Simulation summary

| Formula | Symmetry | Case | lab value | Theory | Remark | Result |
|---|---|---|---|---|---|---|
| Mo2S3Se | - | two-dimensional crystal, +1.2% biaxial strain in its plane | - | GFN1-xTB (tight binding) | - | ΔE vs. the undeformed cell 2.890 meV/atom; mean normal membrane stress (tension positive) 1.203 N/m |
| PbZrBa2O6 | P4/mmm, No. 123 | - | - | SevenNet-0 (machine-learned potential) | - | bulk modulus B 120 GPa |
| ZrS2 | P42/nmc | - | - | rSCAN | - | calculated min. direct gap 1.253 eV |
| NiCo3Si8 | I4/mmm, No. 139 | -2% biaxial strain in the (001) plane | - | PBE | - | volume 13 Å^3/atom |
| TiZrBa2O6 | Fm-3m, No. 225 | at 10 GPa | - | PBE | - | low-frequency dielectric constant 66 |
| trigonal yttrium oxide sulfide | - | +1% biaxial strain in the (11-20) plane | unstrained Y2O2S (P-3m1): band gap 4.6 eV | PBE | - | calculated band gap 2.9 eV |
| half-Heusler SnCuMg | - | - | - | PET-OMAD-S (machine-learned potential) | - | formation enthalpy -0.2 eV per atom |
| SiGe | Cm | - | Si0.5Ge0.5 (diamond-type random alloy, Fd-3m): highest zone-centre phonon 490 cm⁻¹ (film, 300 K, Raman scattering) | MACE-MPA-0 (machine-learned potential) | without LO-TO splitting | top zone-centre optical mode 401 cm⁻¹ |